## C2NbZr (R-3m)
GGA-PBEsol results
lattice constant a: 3.213 Å
lattice constant c: 15.81 Å

## BaSrTe6Ti2 (P-6m2)
GGA-PBE results
remark: doubtful: the cell and its end members may not have kept one structure
energy of mixing from BaTiTe3 and SrTiTe3 in the P63/mmc structure: 1.235 meV/atom

## B2 MoW(110), 4.4 Å film
GGA-PBEsol results
density of states within about 0.2 eV of the Fermi level: 1.010 states/eV per atom

## CNTi2(110) (P4/mmm), 6.4 Å film
GGA-PBE results
work function: 3.45 eV

## CdCl2-type Cl2Ni (R-3m), freestanding sheet, 4 layers
DFT-LDA results
magnetic moment: 0.67 μB/atom

## delta′-NNb(10-10) (P63/mmc), 5.1 Å film
GGA-PBEsol results
density of states within about 0.2 eV of the Fermi level: 0.781 states/eV per atom

## GaInSSe (P3m1), freestanding sheet, 1 layer
PBE+D3 results
cleavage energy: 0.35 J/m2

## CuPt-type As2GaIn(11-20), 8.3 Å film
GGA-PBEsol results
ionization potential: 4.98 eV

## CSn (I-4m2), point defect Bi_Sn, under -1.5% of biaxial strain in the (001) plane, 1 in 16
PBEsol0 results
computed widest gap near the Fermi level: 1.275 eV
computed gap between filled and empty levels: 0.000 eV

## CdHg2Te3 (P3m1), neutral point defect V_Te (next to 1 Cd and 3 Hg), 24-atom cell
GGA-PBEsol results
mean outward shift of the defect site's first shell of neighbours: -0.659 Å
largest shift of a host atom: 3.859 Å

## AlB2N2P (Imm2), (100) surface, 6.7 Å film
r²SCAN results
ionization potential: 4.13 eV

## Ti2MoSi6 (C222), neutral O interstitial, 36-atom cell, from the pure elements
optB88-vdW results
remark: doubtful: it includes the strain energy of another functional's geometry
formation energy: -0.47 eV

## Hf2CN (C2/m), neutral Hf vacancy (site 2 of 3), 24-atom cell
GGA-PBE results
density of states within about 0.4 eV of the Fermi level: 0.299 states/eV per atom

## PSb3Sn2Zn2 (P1)
r²SCAN results
energy of mixing from ZnSnSb2 and ZnSnP2 in the I-42d structure: 22.96 meV/atom

## SiO2 (P6422)
rigid-ion Morse (force field) results
volume: 13.8 Å³/atom
experiment: volume 13.23 Å³/atom (diffraction)

## GaN3Sc2(010) (Immm), 4.5 Å film
GGA-PBE results
remark: doubtful: it includes the strain energy of another functional's geometry
surface energy: 0.82 J/m2